First-principles data

crystal; symmetry; system; theory; calculated electronic band gap [eV]; experimental value
HgZn3S4 (mercury zinc sulfide); P3m1, trigonal; under biaxial strain of +1.5% in the (0001) plane, other dimensions fixed; mBJ; 1.99; -
ScNbO4 (scandium niobium oxide); P-4m2, tetragonal; at 20 GPa; GW (G0W0@LDA); 3.08; ScNbO4 (monoclinic wolframite-type, P2/c) at ambient pressure: band gap 4.8 eV (powder, UV-vis diffuse reflectance)
Ge2Au2Te5; P-3m1, trigonal; with the lattice vectors of Ge2V2Te5; rev-vdW-DF2; 0.00; -
ScPb2TaO6 (scandium lead tantalum oxide); Amm2, orthorhombic; -; HSE03; 3.69; -
Pt3PdSi4 (platinum palladium silicide); Pm, monoclinic; applied [001]–[100] shear of +2.4%; WC; 0.00; -
Zn2SSe; Cm, monoclinic; -; HSE06@PBE; 2.78; -
NaLi2F3; P21/m; -; HSE06@PBE; 9.72; -
GaAlAs2 (gallium aluminum arsenide); P3m1, trigonal; -; GW (G0W0@PBE); 1.54; -
In3GaSe4; P3m1; +1% uniaxial strain along [0001]; GW (G0W0@PBE); 1.09; -
BiP6; C2/m; +1.5% uniaxial strain along [001], other dimensions held; DFT (PBEsol); 0.00; -
AlBN2; P3m1, trigonal; biaxial ε_∥ = +3%, (0001) plane; GW (G0W0@LDA); 6.00; -
AgInV2O6 (silver indium vanadium oxide); P4/mmm, tetragonal; -; r2SCAN meta-GGA; 0.00; -
CdMnSe2 (cadmium manganese selenide); Cm, monoclinic; -; PBE0; 2.85; -
pre-perovskite TiPbO3; -; -; PBEsol+U; 2.66; -
rutile (TiO2); -; biaxial ε_∥ = +1%, (001) plane; DFT-LDA; 1.79; unstrained TiO2 (rutile, P42/mnm): band gap 3.02 eV
Cd2BVO6; R3, rhombohedral; -; DFT (PBEsol); 2.14; -
MgZnO2 (magnesium zinc oxide); Cm, monoclinic; -; r2SCAN+D3(BJ); 2.47; MgZnO2 (alloy, P63mc): band gap 4.5 eV (film)
NaAgB2C2; P-3m1; on the lattice of CuAgB2C2; rev-vdW-DF2; 0.00; -
MgZn4SnO6 (magnesium zinc tin oxide); P3m1, trigonal; -; HSE06@PBE; 0.62; -
PbHg2SeTe2; Imm2; on the lattice of PbCd2SeTe2; PW91; 0.44; -
phenacite-type Ge3N4; -; -; HSE06@PBE; 3.27; -
Li2TaNbO6 (lithium tantalum niobium oxide); Pmm2, orthorhombic; -; DFT (PBE); 1.91; -
In4NPAs2; R3m, rhombohedral; -; DFT (PBE); 0.00; -
TaNb5P6 (tantalum niobium phosphide); P-6, hexagonal; -; DFT (PBEsol); 0.00; -
bcc Ta; -; at 5 GPa; r2SCAN meta-GGA; 0.00; Ta (Im-3m) at ambient pressure: band gap 0 eV (a metal, no gap)
RuTiS4 (ruthenium titanium sulfide); Cmmm, orthorhombic; -; DFT (PBEsol); 0.00; -
InGaPSb; Pmm2; -; SCAN; 0.00; -
chalcopyrite AgGaSe2; I-42d; -3.6% biaxial strain in the (001) plane, other dimensions held; HSE06@PBE; 1.53; unstrained AgGaSe2 (I-42d): band gap 1.8 eV
GeTiO4; F-43m, cubic; -; DFT (PBE); 4.25; -
LiH4BiO4; P2/m, monoclinic; -; PBE+D3(BJ); 1.68; -
cubic PbCsBr3; Pm-3m, cubic; at 2 GPa; GW (G0W0@PBE); 2.30; -
FeNiB2; I-4m2; -3.6% biaxial strain in the (001) plane; DFT (PBE); 0.00; -